First-principles data

Compound  Symmetry  System  Method  Remark  Result  experimental value
Cs3 K2 Rb1 Sb2  P3m1  -  HSE06  -  unit-cell edge length a 6.252 Å; lattice parameter c 11.91 Å; ρ 3.318 g/cc; average nearest-neighbor distance 3.770 Å  -
Nb2 Si3 V2  C2/m  -  LDA  -  density of states within about 0.2 eV of the Fermi energy 0.667 states/eV per atom  -
Pt1 Se3 Te1 V1  Pm  -  rev-vdW-DF2  -  density of states within about 0.2 eV of the Fermi energy 0.441 states/eV per atom; spin polarisation of the electronic states near the Fermi level 57.87 %; largest atomic spin magnetic moment 1.045 Bohr magnetons  -
Ge1 S1 Se1  P4/mbm  -  LAK  doubtful: it includes the strain energy of another functional's geometry  formation enthalpy 0.15 eV per atom  -
Fe1 Ni3 V2  P4/mmm  on the lattice of Mn2FeNi3  PBEsol  -  net magnetization 0.49 μ_B/atom  -
Ga2 Mg3 Pd4  P-3m1  +2.4% biaxial strain in the (0001) plane  r2SCAN  -  computed bandgap energy 0.00 eV  -
Se1 Ti1 Zr3  Pm-3m  -  HSE06  -  density of states within about 0.2 eV of the Fermi energy 0.508 states/eV per atom  -
wurtzite boron monophosphide  -  +4.5% shear strain between [1-100] and [11-20]  HSE06  -  computed direct band gap 3.017 eV; directionally averaged hole effective mass (harmonic mean) 0.338 m_e; strain energy 13.67 meV per atom; shearing stress (τ) 8.437 GPa  BP (F-43m): smallest direct gap 4.25 eV (film, photo- and electroreflectance)
MoPtCo6  P4/mmm  -  LDA (VWN)  -  density of states within about 0.2 eV of the Fermi energy 1.215 states/eV per atom; spin polarisation of the electronic states near the Fermi level -29.23 %; largest atomic spin magnetic moment 1.289 Bohr magnetons  -
SrSnTi2O6  R3  at 4 GPa  M06-2X  -  computed direct band gap 6.113 eV  -
C14H4S12  P-1  at 2 GPa  r2SCAN+D3(BJ)-ATM  -  computed bandgap energy 0.95 eV  -
Ca1 La5 S8  I-4  -  r2SCAN+SOC  -  V/N 23.8 Å3/atom  -
Fe1 Mg1 Sc2  P4/mmm  -  r2SCAN  -  ρ 3.663 g/cc; average nearest-neighbor distance 2.794 Å; unit-cell edge length a 3.152 Å; lattice parameter c 7.759 Å; average of the 8 shortest interatomic distances from the Fe site 2.675 Å  -
Co1 Hf3 S1 Se1 Ti3  P-6  +1.6% biaxial strain in the (0001) plane  PBEsol  -  V/N 16.2 Å3/atom  -
Zr6CrSb2  P-62m  -1.5% uniaxial strain along [1-100], other dimensions held  HISS  -  density of states within about 0.2 eV of the Fermi energy 0.398 states/eV per atom; strain energy 3.213 meV per atom; applied uniaxial stress (σ > 0 for tension) -3.335 GPa  -
Er1 Rb1 S2  R-3m  +2% uniaxial strain along [1-100]  HSE06  -  largest atomic spin magnetic moment 2.963 Bohr magnetons  -
Hf2SSe3  Fmm2  -  r2SCAN+D3(BJ)  -  V/N 19.6 Å3/atom  -
SrCu2O2  I41/amd  +2.25% uniaxial strain along [110]  GLLB-SC  -  directionally averaged hole effective mass (harmonic mean) 1.136 m_e  -
Co1 O2 Pt1  R-3m  -  PBEsol  -  V/N 10.1 Å3/atom  -
Gd1 Li1 S2  R-3m  -  MS1  doubtful: it includes the strain energy of another functional's geometry  formation enthalpy -1.93 eV per atom  -
IGZO (ZnInGaO4)  Imma  -  GW (G0W0 from HSE06)  -  computed direct band gap 3.933 eV  ZnInGaO4 (R-3m): band gap 3.5 eV (single crystal)
Co1 Fe1 Sc4  P4/mmm  -  PBEsol  -  density of states within about 0.2 eV of the Fermi energy 0.697 states/eV per atom; spin polarisation of the electronic states near the Fermi level 6.47 %; largest atomic spin magnetic moment 0.664 Bohr magnetons; magnetocrystalline anisotropy per atom (positive favours an easy axis over an easy plane) 0.000 meV per atom; volumetric magnetocrystalline anisotropy K_mc (positive for easy axis, negative for easy plane) 0.000 MJ/m³; orbital part of the moment on the most strongly magnetic element 0.031 Bohr magnetons  -
molybdenum digermanide (MoGe2)  P6_222  -  r2SCAN  -  ρ 8.881 g/cc; average nearest-neighbor distance 2.647 Å; unit-cell edge length a 4.806 Å; lattice parameter c 6.765 Å; average of the 10 shortest interatomic distances from the Mo site 2.724 Å  MoGe2 (β, MoSi2 type, I4/mmm): density 8.91 g/cm³ (calculated from X-ray cell)
Mg2STe  Pmc21  -  r2SCAN50  -  V/N 27.0 Å3/atom  -